r²SCAN predicts that CsCa2TaO5 (space group Immm) has a calculated band gap Eg of 3.72 eV.
mBEEF gives TiAu4 (space group I4/m) (remark: doubtful: the average over energy may be far from the value at the Fermi level itself, and can even change the other way) an electronic DOS in a window of about ±0.2 eV centered on the Fermi energy of 0.576 states/eV per atom.
SevenNet-0 (machine-learned potential) predicts that Sr2LaTaO6 (space group C2/m) has a lowest optical phonon frequency at Γ (imaginary shown as negative) of 52.88 cm-1.
GW (G0W0 from PBE) predicts that ordered Ga0.5Al0.5N (space group P3m1) has a calculated minimum direct energy gap of 4.306 eV.
HSE06 predicts that Sr3Al2As3P (space group C2) (+2.4% uniaxial strain along [100], other dimensions held) has a lowest optical phonon frequency at Γ (imaginary shown as negative) of 55.87 cm-1.
PBEsol predicts that HfVW2 (space group F-43m) (on the lattice of NbVW2) has an electronic DOS in a window of about ±0.2 eV centered on the Fermi energy of 1.122 states/eV per atom, an avg. Fermi velocity vF of 5.162 10⁵ m/s, a direction-averaged Drude plasma frequency of 7.826 eV and a bulk resistivity × MFP, directional mean of 4.893 10⁻¹⁶ Ω m².
LDA gives Zr3InC (space group Pm-3m) a mean atomic volume of 18.0 Å³/atom.
PBEsol predicts that SnHf2SiO8 (space group Cmmm) (remark: doubtful: two programs disagree under PBEsol) has an average lattice thermal conductivity at room temperature of 16.83 W m-1 K-1 and a directionally averaged lattice thermal conductivity at room temperature without isotope scattering of 17.00 W m-1 K-1.
SG4 predicts that ordered Mg0.25Hg0.75Te (space group P-43m) has a frequency of the highest optical mode at Γ in the computed cell of 243.2 cm-1 and an energy of mixing ΔE_mix (reference states: HgTe and MgTe, both in space group F-43m) of 12.53 meV/atom.
mBEEF predicts that rhombohedral Al4C3 (space group R-3m) has a mean atomic volume of 11.3 Å³/atom. Experimentally, Al4C3 (R-3m) has a volume of 11.42 Å³/atom (diffraction).
PET-OMat-S (machine-learned potential) predicts that Mg3VO4 (space group P2/c) (-1.2% biaxial strain in the (100) plane) (remark: without LO-TO splitting) has a top zone-centre optical mode of 570 cm-1.
GAM gives YInO3 (space group Pnma) a direction-averaged hole mass mh (harmonic mean) of 1.434 m_e.
PBEsol gives Bi4TeSO12 (space group C222) a me* of 0.65 m_e.
mTASK gives InAl3P2Sb2 (space group R3m) a direction-averaged hole mass mh (harmonic mean) of 0.283 m_e.
MACE-MPA-0 (machine-learned potential) predicts that Cu2CdSiS2Te2 (space group C2) has a Debye temperature from elastic wave velocities of 230.6 K.
PET-OMat-S (machine-learned potential) gives SrFe2Sb2 (space group P-3m1) a mean atomic volume of 24.1 Å³/atom.
HSE06 predicts that CaLuS2 (space group P4/mmm) (on the lattice of CaLaS2) has a calculated band gap Eg of 0.00 eV.
HSEsol gives Ba3NiO4 (space group R-3c) (+2.4% uniaxial strain along [11-20], other dimensions held) a calculated band gap Eg of 3.38 eV.
LAK predicts that Au2SbAsS4 (space group P1) (-1% biaxial strain in the (010) plane) has a calculated minimum direct energy gap of 1.915 eV.
HSE06 gives ordered Ga0.6Al0.4As (space group I-4m2) (on the lattice of Ga3Al2P5) a calculated band gap Eg of 1.88 eV. In the lab, Ga0.6Al0.4As (alloy, F-43m) shows a band gap of 1.92 eV (film, 296 K, band-edge photoluminescence peak energy, composition by AES).
M11 predicts that GeSi5 (space group P3m1) (at 1.5 GPa) has a calculated band gap Eg of 5.05 eV.
vdW-DF2 gives NiAs-type BaO (+1% biaxial strain in the (10-10) plane) a mean atomic volume of 22.4 Å³/atom.
AM05 gives c-BN (+3.6% uniaxial strain along [001]) a mean atomic volume of 6.0 Å³/atom. Measurements on unstrained BN (F-43m) find a volume of 5.91 Å³/atom (diffraction).
rVV10 predicts that HfZr2S2Se4 (space group P3m1) (-1.5% biaxial strain in the (0001) plane) (remark: without LO-TO splitting) has a top zone-centre optical mode of 314 cm-1.
HSE06 predicts that LiIO3 (space group Pmn2_1) has an optical absorption threshold at 10 per micron of 4.766 eV, a reflectivity R(λ = 589 nm) of 11.26 %, a refractive index n (λ = 589 nm) of 2.010, a k at 589 nm of 0.000, a refractive index n (λ = 193 nm) of 2.424 and a k at 193 nm of 1.035. Measurements on LiIO3 (hexagonal, P63) find a refractive index of 1.883 (at 633 nm).
PBEsol predicts that ScRh2PtB (space group P4/mmm) (remark: without LO-TO splitting) has a top zone-centre optical mode of 636 cm-1.
rVV10 predicts that Fe2Ga2S5 (space group P-3m1) (+1.2% uniaxial strain along [11-20]) (remark: not the ground state) has a mean atomic volume of 19.4 Å³/atom.
SevenNet-l3i5 (machine-learned potential) gives ordered In0.4Ga0.6Sb (space group I-4m2) a Hill shear modulus of 15.04 GPa, an E_VRH of 38.34 GPa, an elastic modulus C11 of 51.75 GPa, an elastic modulus C12 of 13.28 GPa, an elastic modulus C13 of 20.38 GPa and an elastic modulus C33 of 43.22 GPa.
PBEsol gives Sc2InTe (space group R3m) an in-plane ρ0 × λ (⊥ c) of 18.03 10⁻¹⁶ Ω m², a (ρλ)_c of 28.08 10⁻¹⁶ Ω m², a VRH Poisson's ratio of 0.304, a polycrystalline longitudinal elastic wave velocity vl of 4.277 km s⁻¹, a shear sound speed (polycrystalline) of 2.268 km s⁻¹ and a Debye temperature from elastic wave velocities of 259.8 K.
r²SCAN predicts that stannite Cu2CdGeSe4 (space group I-42m) (+0.8% uniaxial strain along [100]) (remark: without LO-TO splitting) has a top zone-centre optical mode of 263 cm-1. When unstrained Cu2CdGeSe4 (Pmn21) is measured, the highest zone-centre phonon is 277 cm⁻¹ (powder, 295 K, micro-Raman).
PBEsol predicts that BaSnF6 (space group Fm-3m) (-0.8% biaxial strain in the (001) plane) has an E(ε) − E(0) of 1.166 meV/atom and a half-trace of the in-plane stress tensor (compression negative) of -1.026 GPa.
PBEsol+DMFT gives LiCo2P2 (space group I4/mmm) (on the lattice of MgCo2P2) a largest persistent d-electron local moment in the paramagnet of 0.156 μB, a max. d-shell μ_inst of 1.369 μB and a quasiparticle mass enhancement 1/Z of 1.309.